IrMn (P4/mmm), +0.5% biaxial strain in the (001) plane
functional: HSE06
D(E) averaged from about 0.4 eV below to about 0.4 eV above EF: 0.792 states/eV per atom
highest spin moment of any atom: 3.890 Bohr magnetons

inverse perovskite Sc3InN
functional: AM05
R at 589 nm: 52.42 %
real part of the complex refractive index at 589 nm: 4.161
589 nm extinction coefficient: 2.889
real part of the complex refractive index at 193 nm: 1.153
193 nm extinction coefficient: 2.024

intermetallic MnFe3Ni12 (P4/mmm), uniaxially strained by +0.5% along [110]
functional: PBEsol
calculated Eg: 0.0 eV

Fe3N (iron nitride) (P6322)
functional: PBEsol
crystallographic density Dx: 7.792 g/cm³
mean nearest-neighbour distance: 1.877 Å
unit-cell edge length a: 4.578 Å
cell length c: 4.263 Å
average Fe-site bond length (2 nearest neighbors): 1.877 Å
experiment: density = 7.36 g/cm³, a = 4.716, c = 4.394 Å (diffraction)

inverse Heusler Mn2CoGe (F-43m)
functional: vdW-DF-cx
calculated Eg: 0.0 eV

tetrataenite (NiFe)
functional: HSE06
D(E) averaged from about 0.2 eV below to about 0.2 eV above EF: 0.483 states/eV per atom
spin polarization ratio near the Fermi energy: -53.18 %
highest spin moment of any atom: 3.209 Bohr magnetons
experiment: Fe0.5Ni0.5 (alloy, Fm-3m): ordered moment = 2.6 μB (for Fe, neutron diffraction and magnetometry)

Ti2Co3Sn2 (R3m)
functional: PBEsol
enthalpy of formation: -0.5 eV/atom

GaB3N2P2 (Pm)
functional: RPA@r²SCAN
remark: doubtful: it includes the strain energy of another functional's geometry
enthalpy of formation: -0.2 eV/atom

SrBi2TiO6 (strontium bismuth titanium oxide) (R3), at 3 gigapascals
functional: TPSSh
calculated Eg (direct): 3.817 eV

intermetallic ZrFe2In5 (I4/mmm)
functional: PET-OMat-S (machine-learned potential)
remark: without LO-TO splitting
maximum zone-center phonon frequency (no LO-TO splitting): 191 cm^-1

Mo3Ge (molybdenum germanide) (P63/mmc)
functional: LDA
calculated Eg: 0.0 eV
experiment: Mo3Ge (A15, Pm-3n): band gap = 0 eV (a metal, no gap)

Nb2TiSiC4 (P3m1)
functional: PBEsol
D(E) averaged from about 0.2 eV below to about 0.2 eV above EF: 0.425 states/eV per atom
polycrystalline shear modulus in the Voigt-Reuss-Hill approximation: 48.90 GPa
Young's modulus (Voigt–Reuss–Hill average): 135.0 GPa
C11: 287.6 GPa
C12: 139.7 GPa
C13: 173.6 GPa

Na2CdBr4 (sodium cadmium bromide) (Cmmm), uniaxially strained by -2.25% along [001]
functional: PBEsol
electron band mass: 0.35 m0

Ge2CdBi2 (I4/mmm)
functional: PBEsol
D(E) averaged from about 0.2 eV below to about 0.2 eV above EF: 0.440 states/eV per atom

cubic CaVO3 (Pm-3m)
functional: r²SCAN+rVV10
calculated Eg: 0.0 eV

C8H10P2 (P21/c), at 4 gigapascals
functional: HSE06+D3(BJ)
remark: doubtful
directional harmonic mean hole mass ⟨1/mh*⟩⁻¹: 2.120 m0